First-principles data

crystal  symmetry  case  functional  remark  result  observed
the gas-phase reaction Mo(CO)5 + SiF(OH)(OSiH3)2 → MoH(OSiF(OSiH3)2)(CO)5  -  second reactant: a molecular model of a silanol beside a fluoride; surface modeled: silica  r²SCAN-D4//ωB97X-D3(BJ)  not checked against measurements; the product's new H bridges the metal and a ligand's carbon  reaction enthalpy at 298 K 11.4 kJ/mol  -
gas-phase reaction SiH3(vinyl) → SiH4 + C2H2  -  -  transition-state theory on PBE0-D3(BJ)  not checked against measurements  log10 of the high-pressure rate constant in s⁻¹ (200 °C) -28.9; log10 of the high-pressure rate constant in s⁻¹ (300 °C) -21.4; log10 of the high-pressure rate constant in s⁻¹ (400 °C) -16.1  -
CHCHCH adsorbed on the Mo (110) facet  -  -  rev-vdW-DF2  -  shortest bond from adsorbate C to surface Mo 2.18 Å; C-H bond length within the adsorbate 1.10 Å; longest C-C bond length within the adsorbate 1.52 Å  -
amorphous In-Ga-Zn-O (In:Ga:Zn = 2:1:2)  -  O atom (bonded to 2 Ga and 1 Zn; 3.35 Å from the defect) at an O vacancy (charge +2; the missing O was bonded to 1 Ga and 3 Zn; nearest metals Ga at 1.8 Å, Zn at 2.0 Å, Zn at 2.2 Å, Zn at 2.7 Å and In at 3.6 Å)  LAK on r²SCAN geometries  such values missed their lab check; a learned potential made the glass  quadrupole coupling C_Q of ¹⁷O -2.02 MHz  -
amorphous In-Ga-Zn-O (In:Ga:Zn = 1:1:2)  -  In atom (with a share of the trapped electrons; neighbours O at 2.14, 2.20, 2.31 and 2.34 Å; nearest metal Zn at 2.75 Å; 1.69 Å from the defect) at an O vacancy holding one H (charge -1; as H on metal; the missing O was bonded to 2 In and 2 Zn; nearest metals In at 1.7 Å, Zn at 1.9 Å, Zn at 2.0 Å, Zn at 2.6 Å and Zn at 3.3 Å)  DFT (r2SCAN)  such values missed their lab check, which had only other elements; a learned potential made the glass; it may ionize in a larger cell; metals trap two of the electrons, and in HSE06 such forms are almost never as stable as charge +1; includes a lasting rearrangement of the glass; the sign means little, as η is near 1  quadrupole coupling C_Q of ¹¹⁵In 149 MHz; field-gradient asymmetry η 0.99  -
the aqueous cleavage of the Si-H bond of Si(SiH3)F2-H (a cluster model of silicon) by HF  -  3 further explicit waters, etchant at 1 mol/L, associative path  ωB97M-V/SMD//B3LYP-D4  this method missed its lab check  gas-phase electronic part of the Gibbs energy barrier at 25 °C 9.1 kJ/mol; continuum solvation part of the Gibbs energy barrier at 25 °C 0.9 kJ/mol; zero-point part of the Gibbs energy barrier at 25 °C -4.8 kJ/mol; thermal enthalpy part of the Gibbs energy barrier at 25 °C 2.6 kJ/mol; entropic (-TΔS) part of the Gibbs energy barrier at 25 °C 43.5 kJ/mol  -
N replacing O in the W(110) / a-SiO2 / W(110) stack with 1.8 O atoms per nm² in excess  -  interface #1, 1.3 Å from the electrode's outermost atomic layer, first shell of 1 Si and 2 W, 8.8×10¹³/cm²  hybrid DFT (HSE06)  one site in one model; not checked against measurements  formation energy at the electrode's Fermi level (against N2 molecules and O2 molecules) 2.01 eV  -
gas-phase dissociative attachment (e + RuI2(CO)3 → CO + RuI2(CO)2⁻)  -  -  B2GP-PLYP-D3(BJ)//ωB97X-D3(BJ)  not checked against measurements  thermochemical threshold energy at 0 K -1.79 eV  -
unsupported 4-cation-layer HfO2 (001) slab cleaved from the tetragonal P42/nmc phase  -  indexed with a = 3.6 Å, b = 3.6 Å, c = 5.2 Å, coverage of 2 H2O per 25 Å² on each surface  one-shot HSE06 on r²SCAN+rVV10 orbitals and geometries  not checked against measurements; the film left that phase as it relaxed, and what it became depends on the search  excess energy per surface area (mean of both faces, relative to the crystal and free H2O at 0 K) -0.182 J/m²; energy relative to the bulk monoclinic (P21/c) phase and free H2O at 0 K 83.2 meV per cation  -
gaseous NBr  -  name: nitrogen monobromide  ωB97X-D3(BJ)  -  zero-point energy 0.046 eV; harmonic wavenumber 735 cm-1  -
an isolated pair of neutral V and Ir atoms  -  lowest electronic state found, positive if the Ir end is positive  scalar-relativistic r²SCAN  -  dipole moment (0.7 Å apart) -2.68 D; dipole moment (0.8 Å apart) -2.30 D; dipole moment (0.9 Å apart) -2.42 D; dipole moment (1 Å apart) -2.64 D; dipole moment (1.1 Å apart) -2.72 D; dipole moment (1.2 Å apart) -3.02 D  -
amorphous SiO2 surface with OH at an areal density of 4.1 nm⁻²  -  N atom (in C11H24HfN3; bonded to 2 C and Hf; one of 2 alike) of reacted HfCp(NMe2)3 (turned into C11H24HfN3 (with H from the slab, on O)), adsorbed at an areal density of 0.69/nm²  PBEsol ΔSCF on r²SCAN+rVV10 geometries  not checked against measurements; one small patch, and a learned potential made the glass; the surface is metastable, as it has a lower form; other products may be lower  core-level N 1s binding-energy shift (relative to N bonded to 2 C and Hf in gaseous HfCp(NMe2)3) -0.20 eV  -
RuCp2–O2–CH3OH thermal Ru ALD process on Ru(0001)  -  doses: 10 Pa for 2 s then 100 Pa for 10 s then 100 Pa for 10 s, with 5 s purges  a mean-field microkinetic model on rev-vdW-DF2 (worse than guessing on published processes)  this model missed its lab check; the model has no sink for the precursor's carbon, so any that stays limits growth; self-limited growth  net Ru growth per cycle (300 °C) 1.8 atoms/nm²; net Ru growth per cycle (400 °C) 1.1 atoms/nm²  -
zinc-blende boron nitride  -  V_B–O_N complex, charge -2, atom: N with 3 B at 1.46 to 1.47 Å, 1.7 Å from the defect  HSE06 ΔSCF on r²SCAN geometries  such values missed their lab check  core-level N 1s binding-energy shift (relative to the perfect crystal) -3.74 eV  -
aqueous cleavage of the Si-O bond of Si(OH)2-O in the ring Si(OH)2O(SiH2O)3 (a cluster model of SiO2) by water  -  3 additional explicit water molecules, pure water, associative mechanism  r²SCAN-D4/SMD//B3LYP-D4  this method missed its lab check; in ωB97M-V/SMD it lies below a neighboring minimum, so is no barrier from that side  Gibbs energy of the second transition state relative to the separated reactants (2 H transfers, 25 °C) 67.5 kJ/mol; Gibbs energy of the third transition state relative to the separated reactants (Si-O breaks and H transfer, 25 °C) 76.1 kJ/mol  -
a-InGaZnO4 cooled at a rate of 270 × 10¹² K/s  -  In atom (bonded to 4 O and 1 H; to 5 O without the defect; 2.17 Å from the defect) at an O vacancy holding two H (charge 0; as two H on metals; the missing O was bonded to 2 In, 1 Ga and 1 Zn; nearest metals Ga at 1.8 Å, In at 2.2 Å, In at 2.3 Å, Zn at 2.3 Å and In at 3.6 Å)  DFT (r2SCAN)  not checked against measurements; a learned potential made the glass; with the core hole its sign may differ  initial-state In 1s binding-energy shift (relative to its element's mean in the defect-free film) 0.40 eV; initial-state In 1s binding-energy shift (relative to the same atom without the defect) 0.44 eV  -
GaN(0001) with Ga on-top site coverages θ(OH) = 0.75 and θ(H2O) = 0.25  -  band of the torsion of OH bonded to Ga (mixed with the Ga-O stretch of OH2 bonded to Ga; the 3rd highest in wavenumber of 4 such; 2 modes per cell), A_cell = 1.0 nm²  r²SCAN+rVV10  the slab has an unscreened polarization field  harmonic wavenumber (intensity-weighted mean) 464 cm-1  -
gaseous WO2Br2  -  10 Pa mixed with 100 Pa of N2  unimolecular rate theory on ωB97M-V//PBE0-D3(BJ)  this method missed its lab check on main-group rates  log10 of an upper bound on the total one-step unimolecular decomposition rate in s⁻¹ (100 °C) -34.1; log10 of an upper bound on the total one-step unimolecular decomposition rate in s⁻¹ (200 °C) -23.8; log10 of an upper bound on the total one-step unimolecular decomposition rate in s⁻¹ (300 °C) -17.2; log10 of an upper bound on the total one-step unimolecular decomposition rate in s⁻¹ (400 °C) -12.7  -
beta-gallium oxide  C2/m, No. 12  point defect W_Ga, charge +2, spin 1/2, on the Ga site with 6 O at a mean 2.00 Å, about Cs symmetry, nucleus: Ga with 6 O at 1.90 to 2.12 Å, 3.14 Å from the atom with the most spin, mean of 2 alike  hybrid DFT (HSE06)  the isotropic part lacks core polarization  isotropic ⁶⁹Ga hyperfine coupling a 192 MHz; axial ⁶⁹Ga hyperfine coupling b (A∥ = a + 2b) 3.84 MHz  -
borophosphosilicate glass with three B and two P to 14 Si (modelled as Si28B6P4O75)  -  one Ne atom  rev-vdW-DF2 on r²SCAN+rVV10 geometries  not checked against measurements; the glass is a bond-switching model  solution energy at the lowest site (from the free gas, negative if bound, median over 5 cells) -0.10 eV  -
[Ti(C2O4)(OH)2(H2O)2] in aqueous solution  -  distorted octahedral, singlet, ligand bound by 2 carboxyl O; ligand, in any protonation state: oxalate  ωB97M-V/SMD//B3LYP-D4 with no outer waters  -  intrinsic atomic orbital charge on Ti 1.50 e; intrinsic atomic orbital charge on the oxalate ligand -1.29 e; mean intrinsic atomic orbital charge per water ligand 0.19 e; mean intrinsic atomic orbital charge per hydroxide ligand -0.30 e; intrinsic atomic orbital charge on the most positive H 0.449 e  -
gas-phase dissociative ionization e⁻ + nBuSH → nPr + CH2SH⁺ + 2 e⁻  -  parent molecule: 1-butanethiol  ωB97M-V//ωB97X-D3(BJ)  not checked against measurements  thermochemical threshold energy at 0 K 11.00 eV  -
the aqueous cleavage of the Si-H bond of Si(GeH3)2(SiH3)-H (a cluster model of SiGe) by OH⁻  -  3 further explicit waters, etchant at 1 mol/L, associative path  r²SCAN-D4/SMD//B3LYP-D4  this method missed its lab check; the change with temperature is unreliable  log10 of the Eyring rate per bond in s⁻¹ (80 °C, 1 mol/L of etchant) 0.6  -
tetragonal Pt3Al  P4/mbm, No. 127  -  optB88-vdW//rev-vdW-DF2  -  formation energy -0.7 eV/atom  formation enthalpy -280 kJ/mol (quoted from the de Boer 1988 and Pretorius 1991 compilations)